First-principles data

r²SCAN predicts that alpha-Fe has a density of states within about 0.2 eV of the Fermi level of 0.735 states/eV per atom, a mean Fermi velocity of 4.494 10⁵ m/s, a spin polarisation near the Fermi level of -66.51 %, a shear modulus (Hill average) of 68.24 GPa, a Young's modulus (Hill average) of 181.5 GPa and an elastic constant C11 of 226.9 GPa. When it is measured, the shear modulus is 84 GPa (α, bcc), the Young's modulus is 206 GPa (293 K) and the C11 is 234 GPa (bcc, single crystal, 298 K). PET-OMat-S (machine-learned potential) gives orthorhombic LaPb2TaO6 (Pmm2, orthorhombic) a volume of 18.1 Å³/atom. PBEsol+D3(BJ) predicts that 3C-SiC (F-43m, cubic) has a longitudinal speed of sound in a polycrystal of 12.15 km/s, a transverse speed of sound in a polycrystal of 7.643 km/s and an elastic Debye temperature of 1151 K. In the lab, it shows a longitudinal speed of sound of 11.2 km/s (cubic) and a Debye temperature of 1200 K (3C). In the lab, SiC (phase not stated) shows a transverse speed of sound of 7750 m/s (ceramic, ultrasonic pulse-echo). GGA-PBE predicts that TiCd (P4/nmm) (on the lattice of TiAg) has a density of states within about 0.2 eV of the Fermi level of 0.797 states/eV per atom. GGA-PBEsol gives orthorhombic Zn2CrGe2 (Imm2, orthorhombic) a density of states within about 0.2 eV of the Fermi level of 0.346 states/eV per atom, a spin polarisation near the Fermi level of -29.23 % and a largest spin moment on one atom of 1.860 μB. PET-OMat-S (machine-learned potential) predicts that α-Zr (P63/mmc) has a volume of 23.4 Å³/atom. Measurements on it find a volume of 23.28 Å³/atom (diffraction). PBE+U gives rhombohedral Gd4Fe3B6 (R-3m, rhombohedral) a net moment of 1.99 μB/atom. GGA-PBE predicts that monoclinic K2Ge2Se5 (P21/m, monoclinic) has a calculated smallest direct gap of 1.827 eV. GGA-PBE gives orthorhombic Ba3ZrTi2O9 (Pmm2, orthorhombic) (under 16 GPa pressure) a volume of 12.7 Å³/atom. GGA-PBE gives monoclinic AgCu4As3S4 (Pm, monoclinic) (ε_biax = -1.5% in the (001) plane) a lattice constant a of 5.391 Å, a lattice constant b of 3.825 Å, a lattice constant c of 11.64 Å, a density of 4.969 g/cm³, a mean distance to the nearest neighbour of 2.279 Å and a shortest distance from Ag to its first shell of neighbours of 2.444 Å. r²SCAN gives B4N3As (Pmm2) a density of states within about 0.2 eV of the Fermi level of 0.032 states/eV per atom. GGA-PBEsol gives Cu3In2AlO6 (C2/m) (+2% uniaxial strain along [100]) an energy relative to the unstrained cell of 3.896 meV/atom and a uniaxial stress, positive in tension of 5.228 GPa. GGA-PBE predicts that rhombohedral AlSc3O6 (R3, rhombohedral) (under uniaxial strain of -3% in the [0001] direction) has a volume of 10.9 Å³/atom. GGA-PBE gives trigonal Re2Se3Te (P3m1, trigonal) a density of states within about 0.2 eV of the Fermi level of 0.780 states/eV per atom, a spin polarisation near the Fermi level of 19.96 % and a largest spin moment on one atom of 0.385 μB. GGA-PBE gives a 2D slab of MoTaSe4 a mean distance to the nearest neighbour of 2.579 Å, a height between the outermost atoms of 3.400 Å, a lattice constant a of 3.397 Å, a lattice constant b of 5.877 Å and a mean distance from the Mo site to its 6 nearest neighbours of 2.574 Å. GGA-PBEsol predicts that tetragonal InGa5Al2N8 (I-4m2, tetragonal) ((001) biaxial strain, ε∥ = +1%, ε⊥ = 0) has a mean electron mass of 0.17 m_e. rev-vdW-DF2 predicts that a sheet of VSe2 has a work function of 5.18 eV. DFT-LDA predicts that tetragonal Ba2GaTaO6 (P4/mmm, tetragonal) has a calculated smallest direct gap of 1.631 eV. GGA-PBE gives trigonal B3AlN2Sb2 (P3m1, trigonal) a volume of 13.8 Å³/atom. SevenNet-l3i5 (machine-learned potential) gives monoclinic InAl5 (C2/m, monoclinic) an energy of formation of 0.09 eV/atom. GGA-PBE predicts that rhombohedral SnTi5N8 (R-3m, rhombohedral) has a mean electron mass of 0.48 m_e. GGA-PBEsol gives cubic MgF2 (Pa-3, cubic) (under 20 GPa pressure) a mean electron mass of 0.51 m_e. GGA-PBE predicts that cubic Sn3As4 (I-43d, cubic) has a density of 5.445 g/cm³, a mean distance to the nearest neighbour of 2.685 Å, a lattice constant a of 9.283 Å and a shortest distance from Sn to another atom of 2.685 Å. GGA-PBEsol predicts that monoclinic Sn2GeSi3N8 (Pm, monoclinic) (ε_biax = +0.75% in the (001) plane) has a calculated band gap of 1.92 eV.